DFT results

[GGA-PBEsol] CsCl-type HgLa (space group Pm-3m): volume per atom = 28 Å³/atom; vs expt.: volume = 28.25 Å³/atom (diffraction)
[r²SCAN] CaInZn (space group P63/mmc): volume per atom = 24 Å³/atom
[HSE06] claudetite II (arsenic(III) oxide): calculated band gap Eg = 4.5 eV; vs expt.: band gap = 4.0 eV (monoclinic)
[r²SCAN] MoB3 (molybdenum triboride) (space group R-3m): K0 = 280 GPa
[r²SCAN] AgF6Tl (space group P-1): energy above the lowest-energy combination of other phases = 36 meV/atom
[r2SCAN+U] MnCO3 (manganese(II) carbonate) (space group Pnma): largest atom-resolved magnetic moment = 4.31 μB, saturation magnetisation μ_0M_s = 0.00 T, energy of the lowest non-ferromagnetic order relative to the ferromagnetic state = -14 meV per magnetic atom; vs expt.: MnCO3 (calcite, R-3c): ordered moment = 5 μB (for Mn)
[r2SCAN+rVV10] LaP4Y3 (space group Cmmm): volume per atom = 24 Å³/atom
[r²SCAN] Rh3Si4Sm2V (space group C222): volume per atom = 17 Å³/atom
[HSE06] BeCN2 (space group P42/mmc): ΔHf = -0.4 eV/atom
[HSE06] Bi2LiO6Sb (space group R3): calculated min. direct gap = 4.62 eV, density ρ = 7.86 g/cm³, energy above the lowest-energy combination of other phases = 39 meV/atom
[r2SCAN+rVV10] GeF2 (space group P21/c): density ρ = 3.56 g/cm³, energy above the lowest-energy combination of other phases = 109 meV/atom, E_coh = 4.06 eV/atom; vs expt.: GeF2 (P212121): cohesive energy = 4.19 eV per atom (heats of formation); GeF2 (orthorhombic, P212121): density = 3.64 g/cm³ (298 K)
[r²SCAN] CeMgF6 (space group P42/m): volume per atom = 12 Å³/atom
[r²SCAN] ordered Li2Zr0.5Ti0.5O3 (space group C2): volume per atom = 9 Å³/atom
[r2SCAN+U] Co2FO4P (space group P-1): net magnetization = 0.0 μB per atom
[r2SCAN+rVV10] CrMnNaO4 (space group P21/m): volume per atom = 11 Å³/atom
[r2SCAN+rVV10] CaMnO2 (space group Fd-3m): largest atom-resolved magnetic moment = 4.23 μB, saturation magnetisation μ_0M_s = 0.00 T, energy of the lowest non-ferromagnetic order relative to the ferromagnetic state = -24 meV per magnetic atom
[r2SCAN+rVV10] Ga2HfS4 (space group P-3m1): ΔHf = -1.2 eV/atom
[r2SCAN+U] Cd3Ga12O24V2 (space group P1): volume per atom = 11 Å³/atom
[r²SCAN] ThNiCu (space group P63/mmc): net magnetization = 0.0 μB per atom
[GGA-PBE] BSe2Tl (space group C2/m): density ρ = 6.00 g/cm³, energy above the lowest-energy combination of other phases = 44 meV/atom, E_coh = 3.60 eV/atom
[r²SCAN] CuO6SbSr2 (space group P-1): ΔHf = -2.1 eV/atom
[r²SCAN] MnNa3S4 (space group P-421c): net magnetization = 0.0 μB per atom
[r²SCAN] F6K2NiPd (space group Fm-3m): largest atom-resolved magnetic moment = 1.60 μB, saturation magnetisation μ_0M_s = 0.00 T
[r2SCAN+rVV10] CrB-type nickel monoboride: volume per atom = 8 Å³/atom; vs expt.: volume = 8.02 Å³/atom (diffraction)
[HSE06] AgGa2Te3I (space group Cm): calculated band gap Eg = 1.3 eV
[GGA-PBE] Li2ZrS3 (space group P21/m): net magnetization = 0.0 μB per atom
[constrained RPA (on r2SCAN's bands without spin)] CsCuF3 (space group C2/c), bands: r2scan: Hubbard parameter U of the frontier d bands in the constrained random-phase approximation = 6.2 eV, U/W for the frontier d manifold in the constrained random-phase approximation = 34.03, ion-to-ion electron-transfer cost over the orbitals' spread due to hopping = 42.62
[r2SCAN+U] Fe2O3 (iron(III) oxide) (space group I212121): ΔHf = -1.7 eV/atom; vs expt.: Fe2O3 (trigonal, R-3c): formation enthalpy = -822.2 kJ/mol (293 K)
[r2SCAN+rVV10] InLiMg2Te4 (space group Cmc21): ΔHf = -0.9 eV/atom
[r²SCAN] Ti4Mn4H (space group P4/mmm): volume per atom = 13 Å³/atom
[r²SCAN] CsPt2Zn2 (space group I4/mmm): net magnetization = 0.0 μB per atom
[r²SCAN] CdGd2Pb2 (space group P4/mbm): net magnetization = 0.0 μB per atom